Q: What does PBEsol give for NbTiN2 (space group P4/mmm) (on the lattice of HfTiN2)?
A: The ΘD (elastic) is 715.8 K.

Task: estimate the PBEsol result for rutile GeO2 (space group P42/mnm) (+0.5% biaxial strain in the (001) plane).
Answer: directionally averaged hole effective mass (harmonic mean) 1.276 m_0, energy relative to the unstrained structure 0.401 meV atom⁻¹ and ⟨σ∥⟩ (tension positive) 1.752 GPa

Q: What does PBE give for ZnTe (uniaxial [110] strain of +1.5%)?
A: The frequency of the lowest Γ-point optical mode (negative values denote imaginary frequencies) is 164.1 1/cm.

Q: What does HSE06 give for GaAlPSb (space group R3m) ((10-10) plane strained biaxially by -1.5%) (remark: doubtful: the step to a band edge, which was taken from another method's bands, may not hold here)?
A: The calculated min. direct gap is 0.994 eV.

Task: estimate the GW (G₀W₀@PBEsol) result for Al4PAs2Sb (space group Pm) ((010) plane strained biaxially by -2.25%).
Answer: calculated E_gap 1.4 eV

Q: What does PW91 give for zinc-blende GaAs (space group F-43m)?
A: The volume is 24 A^3/atom.
Experimentally, it has a volume of 22.59 Å³/atom (diffraction).

Task: estimate the AM05 result for Mg2Zn3O5 (space group Cm) ((001) plane strained biaxially by -0.5%).
Answer: calculated E_gap 1.7 eV
Experimentally, Zn0.6Mg0.4O (alloy, wurtzite, P63mc) has an optical gap of 4.35 eV (film, 298 K, approximate, excitonic absorption edge, barrier layers, optical transmittance).

Task: estimate the vdW-DF2 result for TaVS2Se2 (space group P3m1).
Answer: net magnetization 0.2 Bohr magnetons per atom

Q: What does PBEsol give for YInN2 (space group R-3m)?
A: The directionally averaged hole effective mass (harmonic mean) is 0.610 m_0.

Task: estimate the HSE06 result for Pb2SbVO6 (space group Amm2).
Answer: net magnetization 0.2 Bohr magnetons per atom

Task: estimate the PBE result for Ga3AlN4 (space group Cmmm) (using the Sc3AlN4 cell parameters).
Answer: frequency of the lowest Γ-point optical mode (negative values denote imaginary frequencies) -205.4 1/cm

Q: What does PBEsol give for InAlB2Sb4 (space group Cm)?
A: The N(E) within ~0.2 eV of EF is 0.135 states/eV per atom.

Task: estimate the PET-OMat-S (machine-learned potential) result for NiCuAl (space group I4mm) (+2% equibiaxial strain in (100), other strain components zero).
Answer: energy relative to the unstrained structure 8.494 meV atom⁻¹ and ⟨σ∥⟩ (tension positive) 5.407 GPa

Q: What does optB88-vdW give for SiSn (space group R-3m)?
A: The bulk modulus B0 is 46 GPa.

Task: estimate the WC result for CoPd (space group R-3m).
Answer: N(E) within ~0.2 eV of EF 1.174 states/eV per atom, Fermi velocity averaged over the Fermi surface 3.356 10⁵ m/s, spin polarization near the Fermi level -76.01 % and max. atomic spin moment ms 1.913 μB
Experimentally, CoPd (alloy, Fm-3m) has an ordered moment of 2 μB (for Co, neutron diffuse scattering).

Task: estimate the WC result for Cu2TeSe (space group P3m1).
Answer: N(E) within ~0.4 eV of EF 0.352 states/eV per atom

Q: What does r²SCAN give for FeSb2 (space group I4/mcm) (remark: not the ground state; doubtful: it includes the strain energy of another functional's geometry)?
A: The E − E(Pnnm) is 151.9 meV atom⁻¹.

Task: estimate the PBEsol result for InSbNi2O6 (space group R3).
Answer: volume 11 A^3/atom

Q: What does WC give for IrAu (space group Pm-3m) (remark: doubtful)?
A: The Fermi velocity averaged over the Fermi surface is 3.604 10⁵ m/s.

Q: What does MACE-MPA-0 (machine-learned potential) give for MgRuO3 (space group C2/c)?
A: The E − E(R-3) is 24.37 meV atom⁻¹.

Task: estimate the PBE+U result for SnCrMnO4 (space group P212121).
Answer: net magnetization 0.0 Bohr magnetons per atom

Task: estimate the PET-MAD-S 1.6 (machine-learned potential) result for In4AlBPAs5 (space group Cm).
Answer: Hill shear modulus 32.78 GPa, modulus of elasticity (Hill average) 84.25 GPa, Voigt-Reuss-Hill Poisson ratio ν_VRH 0.285, empirical-model Hv 4.949 GPa, longitudinal sound velocity vl (polycrystalline) 4.591 km s⁻¹ and vt (polycrystal) 2.517 km s⁻¹

Task: estimate the PBE result for W2Cu (space group Fm-3m).
Answer: volume 16 A^3/atom

Q: What does PBEsol give for Li2Ag (space group P6/mmm) (remark: without LO-TO splitting)?
A: The maximum zone-center phonon frequency (no LO-TO splitting) is 408 1/cm.